HSE predicts that barium molybdenum oxide (Ba$_{3}$MoO$_{6}$) (space group #148) has a calculated width of the largest electronic gap close to E$_{F}$ of 3.806 eV and a calculated occupied-unoccupied gap of 3.806 eV.
r²SCAN predicts that Ge$_{7}$Si (space group #6) has a calculated width of the largest electronic gap close to E$_{F}$ of 0.224 eV and a calculated occupied-unoccupied gap of 0.224 eV.
HSE gives the $\mathrm{In_{Hg}}$ defect in mercury gallium aluminum telluride (HgGaAlTe$_{4}$) (space group #82) (sublattice concentration 1/5) a calculated width of the largest electronic gap close to E$_{F}$ of 1.589 eV and a calculated occupied-unoccupied gap of 0.000 eV.
r²SCAN+rVV10 gives Pd$_{2}$P$_{2}$O$_{7}$ (space group #15) a calculated width of the largest electronic gap close to E$_{F}$ of 1.185 eV and a calculated occupied-unoccupied gap of 1.185 eV.
HSE predicts that Mg7BiTe8 (space group P-4m2) (far pair) has a calculated width of the largest electronic gap close to E$_{F}$ of 1.313 eV, a total magnetization of the cell of 2 μB and a largest on-site spin moment of 0.245 μB.
evGW0@r²SCAN predicts that the $\mathrm{Re_{Mn}}$ defect in MnCl$_{2}$Br$_{2}$ (space group #2) (sublattice concentration 1/6) has a calculated width of the largest electronic gap close to E$_{F}$ of 1.295 eV and a calculated occupied-unoccupied gap of 1.295 eV.
HSE predicts that the $\mathrm{Se_{S}}$ defect (site 1 of 4) in cesium chromium sulfide (CsCr$_{5}$S$_{8}$) (space group #12) (sublattice concentration 1/16) (remark: not the ground state) has a calculated width of the largest electronic gap close to E$_{F}$ of 1.548 eV, a calculated occupied-unoccupied gap of 1.548 eV, a total magnetization of the cell of 30 μB and a largest on-site spin moment of 3.113 μB.
mBEEF predicts that Zn substituting for Al in a sheet of AlCl3 (1 in 8) has a calculated width of the largest electronic gap close to E$_{F}$ of 6.019 eV and a calculated occupied-unoccupied gap of 0.000 eV.
HSE12s gives the neutral $\mathrm{V_{Br}}$ defect in vacancy-ordered double perovskite Cs$_{2}$TeBr$_{6}$ (36-atom host supercell) a calculated width of the largest electronic gap close to E$_{F}$ of 1.441 eV, a calculated occupied-unoccupied gap of 1.441 eV, a total magnetization of the cell of 1 μB and a largest on-site spin moment of 0.471 μB. As measured, undoped Cs2TeBr6 (Fm-3m) has an optical gap of 2.2 eV (optical).
HSE gives the neutral $\mathrm{V_{Se}}$ defect (site 2 of 3) in HgZn$_{5}$S$_{3}$Se$_{3}$ (space group #25) (24-atom host supercell) a calculated width of the largest electronic gap close to E$_{F}$ of 1.615 eV and a calculated occupied-unoccupied gap of 1.615 eV.
SCAN0 gives rubidium calcium thorium selenide (Rb$_{2}$CaThSe$_{4}$) (space group #10) a calculated width of the largest electronic gap close to E$_{F}$ of 3.730 eV and a calculated occupied-unoccupied gap of 3.730 eV.
HSE predicts that the $\mathrm{P_{S}}$ defect (3-fold site) in HfSnS$_{2}$Se$_{2}$ (space group #5) (sublattice concentration 1/8) has a calculated width of the largest electronic gap close to E$_{F}$ of 0.408 eV and a calculated occupied-unoccupied gap of 0.000 eV.